Crystal & Symmetry & System & Functional & Remark & Result & observed \\
\hline
HfS$_{3}$ & P2$_{1}$/m, monoclinic & freestanding sheet, 2 monolayers & HSE06@PBE & - & theoretical band-gap energy 2.02 eV & bulk HfS3 (ZrSe3 type, P21/m): optical gap = 2.8 eV (optical absorption) \\
KCNS & Pbcm & (010) surface, 16.4 Å film & MACE-MPA-0 (machine-learned potential) & - & surface formation energy 0.20 J m-2 & - \\
Zr$_{2}$N & P4$_{2}$/mnm, tetragonal & (100) facet, 8.1 Å thick film & r²SCAN & - & electronic DOS in a window of about ±0.2 eV centered on the Fermi energy 0.899 states/eV per atom & - \\
Ti$_{3}$In & - & slab model of the (0001) surface, around 7 Å in thickness & r²SCAN+rVV10 & - & work function φ 4.31 eV & - \\
tetragonal perovskite BaTiO$_{3}$ & - & - & MACE-MPA-0 (machine-learned potential) & - & volume per atom 13.4 A^3/atom & volume = 12.81 Å³/atom (298 K, diffraction) \\
Ge$_{7}$Si$_{3}$ & Cm, monoclinic & B substitutional on Si (B$_{Si}$) (site 1 of 3), 1 of 9 replaced & GGA-PBEsol & doubtful & substitutional energy 0.88 eV & - \\
ScAlN2 & C2/m & neutral Sc vacancy, 32-atom cell & GGA-PBEsol & - & average outward displacement of the defect's nearest neighbors 0.092 Å; maximum displacement of a host atom from its unrelaxed position 0.124 Å & - \\
PtCoO$_{2}$ & R$\bar{3}$m, rhombohedral & (11$\bar{2}$0) facet, 8.4 Å thick film & PW91 & doubtful: it includes the strain energy of another functional's geometry & surface formation energy 1.73 J m-2 & - \\
InAl$_{2}$GaO$_{6}$ & Cm, monoclinic & - & MACE-MPA-0 (machine-learned potential) & - & volume per atom 11.3 A^3/atom & - \\
Ti$_{5}$NbN$_{6}$ & C2/m, monoclinic & - & GGA-PBEsol & - & E$_{form}$ -1.80 eV atom⁻¹ & - \\
TiMoCo & Ima2, orthorhombic & - & GGA-PBEsol & - & electronic DOS in a window of about ±0.2 eV centered on the Fermi energy 1.033 states/eV per atom & - \\
Hg$_{3}$Zn$_{2}$SeTe$_{4}$ & Cm, monoclinic & (010) facet, 4.5 Å thick film & DFT-LDA & - & electron affinity (EA) 3.80 eV & - \\
SrCa$_{3}$O$_{4}$ & R$\bar{3}$m, rhombohedral & (11$\bar{2}$0) facet, 8.6 Å thick film & GGA-PBE & - & electron affinity (EA) 1.27 eV & - \\
LiPd$_{2}$AsO$_{4}$ & P4/nmm, tetragonal & - & GGA-PBE & - & hole effective mass m$_{h}$* harmonically averaged over directions 1.107 m₀ & - \\
zincblende GeC & - & N substitutional on C (N$_{C}$), 1 of 16 replaced & PBE+D3 & doubtful & total spin moment m$_{s}$ of the cell 0.342 μ_B; largest atomic spin magnetic moment 0.006 μ_B & - \\
CuAu-ordered InAlAs2 & P-4m2 & neutral Al vacancy, under -2.4% of biaxial strain in the (001) plane, 32-atom cell, from the pure elements & GGA-PBE & doubtful: it includes the strain energy of another functional's geometry & defect formation enthalpy ΔH$_{f}$ 3.28 eV & - \\